## niobium arsenide (P6₃mc)
WC results
mean Fermi velocity: 2.297 10⁵ m/s
energy relative to the I41md structure: 836.4 meV/atom

## YInGa₄N₆ (Cm)
DFT (r2SCAN) results
calculated band gap: 1.80 eV

## 4H-SiC (P63mc)
DFT-PBE results
volume: 10.6 Å³/atom
measured: SiC (24-layer polytype, R3m): volume 10.37 Å³/atom (diffraction)

## HfZrSe4 (P-3m1)
rev-vdW-DF2 results
lattice constant a: 3.751 Å
lattice constant c: 24.61 Å
density: 6.486 g/cm³
mean distance to the nearest neighbour: 2.685 Å

## RhCu₂Al₃ (Fmm2), pressurized to 5 GPa
DFT-PBEsol results
volume: 13.3 Å³/atom

## inverse perovskite La₃InN
DFT (r2SCAN) results
lowest optical phonon at the zone centre (negative if imaginary): 81.53 cm⁻¹

## TiMo (Cmmm), -0.5% [010] uniaxial strain
SCAN results
density of states within about 0.2 eV of the Fermi level: 1.155 states/eV per atom
mean Fermi velocity: 4.474 10⁵ m/s

## MgMnTe2 (P-4m2), +2.4% uniaxial strain along [001], other dimensions held
DFT-PBE results
net moment: 0.00 μB/atom

## aluminum thiophosphate (P4̄2c), under biaxial strain of +1% in the (001) plane
HSE06@PBE results
calculated smallest direct gap: 3.878 eV

## Pt3Bi2Se2 (I213), +1% uniaxial strain along [110]
DFT-PBE results
volume: 23.4 Å³/atom

## WMo₃N₄ (Fmm2)
DFT (r2SCAN) results
calculated band gap: 0.00 eV

## SnGeN₂ (P2₁/c)
SevenNet-0 (machine-learned potential) results
lowest optical phonon at the zone centre (negative if imaginary): 66.19 cm⁻¹

## Zr₂SnHfO₈ (I4̄2m), fixed Zr₂SnGeO₈ cell
DFT (r2SCAN) results
elastic constant C11: 495.6 GPa
elastic constant C12: 170.3 GPa
elastic constant C13: 113.8 GPa
elastic constant C33: 354.9 GPa
elastic constant C44: 38.46 GPa

## bismuth ferrite (R3c), under biaxial strain of -1% in the (0001) plane
DFT-PBEsol results
remark: not the ground state
net moment: 0.62 μB/atom
measured: BiFeO3 (perovskite): saturation moment per atom 0.01 μB (in a saturating field, 5 K, weak ferromagnetism of canted antiferromagnet, epitaxial film, SQUID magnetometry)

## Sn₂Pb₂SSe₃ (Pm), pressurized to 2 GPa
rev-vdW-DF2 results
mean electron mass: 0.23 m_e

## BaAlSiH (P3m1), +0.5% biaxial strain in the (0001) plane
DFT-PBE results
volume: 21.3 Å³/atom

## fcc yttrium
DFT-PBEsol results
density of states within about 0.2 eV of the Fermi level: 1.461 states/eV per atom
mean Fermi velocity: 3.690 10⁵ m/s
shear modulus (Hill average): 25.20 GPa
Young's modulus (Hill average): 62.96 GPa
elastic constant C11: 62.28 GPa
elastic constant C12: 31.65 GPa
measured: Y (P63/mmc): shear modulus 25.6 GPa (298 K); Y (hcp, P63/mmc): Young's modulus 64.8 GPa

## Zr₂Ir (I4/mcm), under biaxial strain of +0.5% in the (001) plane
DFT-PBEsol results
calculated band gap: 0.00 eV
measured: unstrained Zr2Ir (I4/mcm): band gap 0 eV (a metal, no gap)

## Ge₅Si (Imm2), -1% [100] uniaxial strain
GFN1-xTB (tight binding) results
lowest optical phonon at the zone centre (negative if imaginary): 65.04 cm⁻¹

## ScYAlN₃ (P3m1)
DFT-PBEsol results
density: 3.975 g/cm³
mean distance to the nearest neighbour: 2.026 Å
lattice constant a: 3.398 Å
lattice constant c: 8.475 Å
mean distance from the Y site to its 4 nearest neighbours: 2.201 Å

## Sr2ZrTiO6 (Pmm2)
DFT (r2SCAN) results
volume: 13.3 Å³/atom

## ZrTa₂Si₂Ge (Cmmm), pressurized to 15 GPa
MACE-MPA-0 (machine-learned potential) results
volume: 15.6 Å³/atom

## β-germanium nitride, under biaxial strain of +1% in the (0001) plane
HSE06@PBE results
calculated band gap: 3.01 eV

## erniggliite (Tl₂As₂SnS₆), +0.5% [0001] uniaxial strain
DFT-PBE results
mean transverse strain: -0.050 %

## CuAu-ordered GaAlAs₂ (P4̄m2)
HSE06@PBE results
calculated band gap: 1.88 eV

## Ru₄Ge₃Si (R3), under biaxial strain of +2% in the (0001) plane
DFT (r2SCAN) results
strain normal to the (0001) plane: -1.050 %

## rock-salt CdTe (Fm-3m), -0.5% biaxial strain in the (001) plane
SevenNet-l3i5 (machine-learned potential) results
volume: 28.7 Å³/atom
measured: unstrained CdTe (F-43m): volume 34.01 Å³/atom (diffraction)

## In2GaP3 (P3m1)
SCAN results
calculated smallest direct gap: 0.883 eV

## face-centered cubic cobalt
DFT-PBE results
elastic constant C12: 171.1 GPa
elastic constant C44: 143.1 GPa
largest spin moment on one atom: 1.680 μB
transverse speed of sound in a polycrystal: 3.357 km/s
elastic Debye temperature: 503.2 K
measured: C12 160 GPa (298 K), C44 92 GPa (298 K), Debye temperature 410 K (cubic); Co (P63/mmc): transverse speed of sound 3000 m/s; Co (cubic close-packed (fcc), nanocrystalline, Fm-3m): ordered moment 1.8 μB (film, 21.6 nm, for Co, 300 K, SQUID magnetometry)

## ScInN₂ (P4/mmm)
DFT-PBEsol results
lattice constant a: 3.220 Å
lattice constant c: 4.607 Å
density: 6.529 g/cm³
mean distance to the nearest neighbour: 2.277 Å
shortest distance from N to its first shell of neighbours: 2.277 Å
longest distance from N to its first shell of neighbours: 2.304 Å

## Al₂Ga₂P₃As (Pm), -1.6% [100] uniaxial strain
PET-OMAD-S (machine-learned potential) results
volume: 20.7 Å³/atom

## platinum disulfide, 2D form, fixed PtSe₂ cell
DFT (r2SCAN) results
electron affinity: 4.87 eV